Simulation summary

## HfTaAsP (P6₃mc)
PET-OMat-S (machine-learned potential) results
remark: without LO-TO splitting
highest zone-center phonon frequency: 396 cm-1

## Hf4AgCu (P4/mmm)
GGA-PBEsol results
remark: without LO-TO splitting
highest zone-center phonon frequency: 161 cm-1

## CaTiPd₂ (P4/mmm)
MACE-MPA-0 (machine-learned potential) results
remark: without LO-TO splitting
highest zone-center phonon frequency: 205 cm-1

## BaCdCu (P-6m2)
HSE results
remark: without LO-TO splitting
highest zone-center phonon frequency: 120 cm-1

## RbY2InS4 (P-6m2), +1% biaxial strain in the (11-20) plane
GGA-PBEsol results
remark: without LO-TO splitting
highest zone-center phonon frequency: 303 cm-1

## RuIn₂ (P4/mmm)
MACE-MPA-0 (machine-learned potential) results
remark: without LO-TO splitting
highest zone-center phonon frequency: 195 cm-1

## CsZn4P2As (P4/mmm)
LDA results
remark: without LO-TO splitting
highest zone-center phonon frequency: 318 cm-1

## ZrTi₂Se₆ (P-3m1), -3.6% strain applied along the [1-100] axis
rVV10 results
remark: without LO-TO splitting
highest zone-center phonon frequency: 285 cm-1

## Cs₂GeCl₂Br₂ (I4/mmm)
GGA-PBEsol results
remark: without LO-TO splitting
highest zone-center phonon frequency: 134 cm-1

## B8 BaO
r²SCAN results
remark: without LO-TO splitting
highest zone-center phonon frequency: 432 cm-1
experiment: BaO (Fm-3m): highest zone-centre phonon 146 cm⁻¹ (infrared TO mode)

## CaZn₂WAs₄ (I-42m)
GGA-PBEsol results
remark: without LO-TO splitting
highest zone-center phonon frequency: 272 cm-1

## Ga₃Al₄Sb₇ (R3m)
GGA-PBEsol results
remark: without LO-TO splitting
highest zone-center phonon frequency: 325 cm-1

## FrKF₂ (R-3m), (0001) biaxial strain, ε = -1.2%
r²SCAN results
remark: without LO-TO splitting
highest zone-center phonon frequency: 246 cm-1

## MgCd₄S₅ (R3m)
HSE results
remark: without LO-TO splitting
highest zone-center phonon frequency: 372 cm-1

## Rb2HgF6 (Fm-3m)
vdW-DF-cx results
remark: without LO-TO splitting
highest zone-center phonon frequency: 437 cm-1

## beta1-Mg₃Nd
r²SCAN results
remark: without LO-TO splitting
highest zone-center phonon frequency: 222 cm-1

## GaAl2Sb3 (I-4m2), at 1.5 GPa
GGA-PBEsol results
remark: without LO-TO splitting
highest zone-center phonon frequency: 343 cm-1

## Ca₂SnS₃ (P-3m1)
PET-MAD-S 1.6 (machine-learned potential) results
remark: without LO-TO splitting
highest zone-center phonon frequency: 313 cm-1

## AgZr2Au3 (P4/mmm)
GGA-PBEsol results
remark: without LO-TO splitting
highest zone-center phonon frequency: 176 cm-1

## HfMo₂N (Cmmm)
HSE results
remark: without LO-TO splitting
highest zone-center phonon frequency: 579 cm-1

## ZrTe₂ (R-3m)
rVV10 results
remark: without LO-TO splitting
highest zone-center phonon frequency: 208 cm-1

## NbRh2Al3 (P4/mmm), -2% biaxial strain in the (001) plane
HSE results
remark: without LO-TO splitting
highest zone-center phonon frequency: 413 cm-1

## WPd₂ (Immm)
LDA results
remark: without LO-TO splitting
highest zone-center phonon frequency: 233 cm-1

## HfNbF₆ (Fm-3m)
r²SCAN results
remark: doubtful: the cells may be in different spin or electronic states, so their differences needn't come from the stated change; without LO-TO splitting
highest zone-center phonon frequency: 540 cm-1

## Mo3AlNi2 (P3m1)
r²SCAN results
remark: without LO-TO splitting
highest zone-center phonon frequency: 370 cm-1

## Hg₃Zn₄Se₇ (R3), in the unit cell of Cd₃Zn₄Se₇
HSE results
remark: without LO-TO splitting
highest zone-center phonon frequency: 211 cm-1

## ZrIrZnIn (F-43m), -1% strain applied along the [110] axis
PET-OMat-S (machine-learned potential) results
remark: without LO-TO splitting
highest zone-center phonon frequency: 188 cm-1

## TiRh₂ (Cmmm)
HISS results
remark: without LO-TO splitting
highest zone-center phonon frequency: 296 cm-1

## Sb₂Se₃ (P-3m1)
rVV10 results
remark: without LO-TO splitting
highest zone-center phonon frequency: 194 cm-1
experiment: Sb2Se3 (orthorhombic Pbnm, Pnma): highest zone-centre phonon 213.3 cm⁻¹ (single crystal, Raman spectroscopy)

## Cs₂ThBr₅I (I4mm), -0.8% strain applied along the [100] axis
GGA-PBEsol results
remark: without LO-TO splitting
highest zone-center phonon frequency: 190 cm-1

## Au₂ZnSnSe₃S (Cm)
PET-MAD-S 1.6 (machine-learned potential) results
remark: without LO-TO splitting
highest zone-center phonon frequency: 336 cm-1

## MgAcSnBr (R-3m)
vdW-DF2 results
remark: without LO-TO splitting
highest zone-center phonon frequency: 221 cm-1